Calculated properties

CdZnO2 (No. 160) by r2SCAN meta-GGA -> density 6.272 g/cm³, mean distance to the nearest neighbour 2.036 Å, lattice constant a 3.362 Å, lattice constant c 34.04 Å, mean distance from the Cd site to its 4 nearest neighbours 2.166 Å
Y3Sc2Al2N7 (No. 160) by BLYP (remark: doubtful: it includes the strain energy of another functional's geometry) -> formation energy -1.77 eV per atom
silicon by HSE06 hybrid DFT -> computed band gap 1.25 eV [measured: band gap 1.17 eV (diamond cubic, 0 K, literature experimental gap versus temperature)]
In2GaAs3 (I-4m2), -2.4% biaxial strain in the (001) plane, other dimensions held by DFT (PBE) -> lowest optical phonon at the zone centre (negative if imaginary) 45.55 cm⁻¹